Simulation summary

Task: estimate the v2-sregTM result for SrMgZnGa2 (space group I-4m2).
Answer: density of states within about 0.2 eV of the Fermi level 0.397 states/eV per atom

Q: What does DFT (r2SCAN) give for AgCu (space group P4/nmm)?
A: The density of states within about 0.2 eV of the Fermi level is 0.267 states/eV per atom, the shear modulus (Hill average) is 37.89 GPa, the Young's modulus (Hill average) is 103.1 GPa, the elastic constant C11 is 181.5 GPa, the elastic constant C12 is 84.04 GPa and the elastic constant C13 is 111.9 GPa.

Task: estimate the DFT (PBEsol) result for Hg2SnTeSSe (space group P21).
Answer: lowest optical phonon at the zone centre (negative if imaginary) 22.66 cm⁻¹, mean electronic relative permittivity 10.93 and long-wavelength refractive index (mean over directions) 3.306

Q: What does HISS give for Al3CuNbTa (space group R3m) (-1% uniaxial strain along [1-100])?
A: The energy relative to the unstrained cell is 1.552 meV/atom and the uniaxial stress, positive in tension is -3.367 GPa.

Task: estimate the PET-OMat-S (machine-learned potential) result for Cu5TiSb (space group P4/mmm).
Answer: elastic constant C44 29.38 GPa, Poisson's ratio (Hill average) 0.399, longitudinal speed of sound in a polycrystal 4.189 km/s, transverse speed of sound in a polycrystal 1.718 km/s and elastic Debye temperature 232.9 K

Task: estimate the DFT-LDA result for Ta3S2 (space group I4/mmm).
Answer: density of states within about 0.4 eV of the Fermi level 0.542 states/eV per atom

Task: estimate the revTPSS result for PbSbO2I (space group I4mm).
Answer: formation energy -1.17 eV per atom

Task: estimate the HSE06+D3(BJ) result for InSb3Se2Te4 (space group R3m) (on the lattice of BiSb3Se2Te4).
Answer: theoretical band gap 0.53 eV

Task: estimate the DFT (PBEsol) result for Cu2CrAlO4 (space group C2/m).
Answer: volume 10.2 Å³ per atom

Q: What does DFT (r2SCAN) give for Cs2CaI4 (space group I4/mmm) (+1.6% biaxial strain in the (001) plane)?
A: The lattice constant a is 6.228 Å, the lattice constant c is 19.15 Å, the density is 3.638 g/cm³, the mean distance to the nearest neighbour is 3.312 Å, the shortest distance from Ca to its first shell of neighbours is 3.106 Å and the longest distance from Ca to its first shell of neighbours is 3.114 Å.

Task: estimate the DFT (PBEsol) result for AlGa3N4 (space group Amm2) (+3% uniaxial strain along [001]).
Answer: theoretical smallest direct gap 2.072 eV
Measurements on AlGa3N4 (alloy, P63mc) find a band gap of 3.95 eV (film, 106 nm, 300 K, spectroscopic ellipsometry).

Task: estimate the GW (G₀W₀@HSE06) result for TiIn2CaO6 (space group R3).
Answer: theoretical smallest direct gap 4.803 eV